{"formula": "olivine lithium magnesium phosphate", "case": "structure relaxed with r2SCAN+D4", "xc": "DFT-r2SCAN", "remark": "of the electrons alone, at long wavelengths", "RI": 1.61, "optical birefringence": 0.0185}
{"formula": "argyrodite Ag8GeS6", "xc": "vdW-DF3-opt2", "remark": "it relaxed far from the starting structure", "a-axis length [Å]": 15.118, "unit-cell parameter b [Å]": 7.428, "lattice parameter c [Å]": 10.565, "measured": "a = 15.149, b = 7.476, c = 10.589 Å (diffraction, on the paper's own axes)"}
{"formula": "orthorhombic I", "sg": "Cmce", "xc": "DFT-r2SCAN", "longitudinal sound velocity [km/s]": 1.92, "Θ_D [K]": 93.1, "measured": "Debye temperature = 106 K (calorimetric, fitted to heat capacity curve)"}
{"formula": "1T-titanium ditelluride", "sg": "P-3m1", "xc": "DFT (LDA)", "total magnetic moment per atom [μ_B/atom]": 0.00}
{"formula": "rutile titanium dioxide", "xc": "BEEF-vdW, with its ensemble's spread", "ΔH_f [eV atom⁻¹]": -3.02, "measured": "formation enthalpy = -944 kJ/mol, or -3.261 eV/atom (rutile, 298 K)"}
{"formula": "sodium ferrite", "sg": "Pna21", "xc": "revTPSS", "calculated E_g [eV]": 1.91}
{"formula": "delafossite palladium cobaltate", "sg": "R-3m", "xc": "B3LYP", "a-axis length [Å]": 2.870, "lattice parameter c [Å]": 17.803, "measured": "a = 2.831, c = 17.746 Å (delafossite 3R, hexagonal setting, powder X-ray diffraction)"}
{"formula": "Na2ZnGe2S6", "sg": "Cc", "xc": "HSE06+D3", "calculated lowest direct bandgap [eV]": 3.52, "measured": "band gap = 3.25 eV"}
{"formula": "barium zinc fluoride", "sg": "Cmc21", "case": "cell and ions relaxed in r2SCAN+rVV10", "xc": "DFT-r2SCAN", "remark": "of the electrons alone, at long wavelengths", "RI": 1.56, "optical birefringence": 0.0304, "measured": "refractive index = 1.49 (at 1060 nm, least principal value)"}
{"formula": "Ba2YInTe5", "sg": "Cmc21", "xc": "DFT-HSE06", "ΔH_f [eV atom⁻¹]": -1.53}
{"formula": "alpha-sodium hexafluoroaluminate", "xc": "DFT-PBEsol", "static relative permittivity": 6.9, "measured": "static permittivity = 8.1 (cryolite)"}
{"formula": "L21 Ni2HfGa", "xc": "MACE-MPA-0 (a learned potential that was trained on PBE), at its own relaxed structure and not DFT's", "V/N [Å³ per atom]": 14.0, "measured": "volume = 13.81 Å³/atom (diffraction)"}
{"formula": "Ba4Ge3S9Cl2", "sg": "P63", "xc": "r2SCAN+rVV10", "a-axis length [Å]": 9.787, "lattice parameter c [Å]": 12.058, "measured": "a = 9.82, c = 12.054 Å (293 K, diffraction)"}
{"formula": "potassium cyanide", "sg": "Pmmn", "xc": "vdW-DF-cx", "ΔH_f [eV atom⁻¹]": -0.32, "measured": "KCN (Fm-3m): formation enthalpy = -113 kJ/mol (298 K)"}
{"formula": "cubic lanthanum oxide", "xc": "r2SCAN+D3", "V/N [Å³ per atom]": 18.3, "measured": "volume = 18.62 Å³/atom (diffraction)"}
{"formula": "PtTe", "sg": "R-3m", "xc": "DFT-PBE", "ΔH_f [eV atom⁻¹]": -0.34}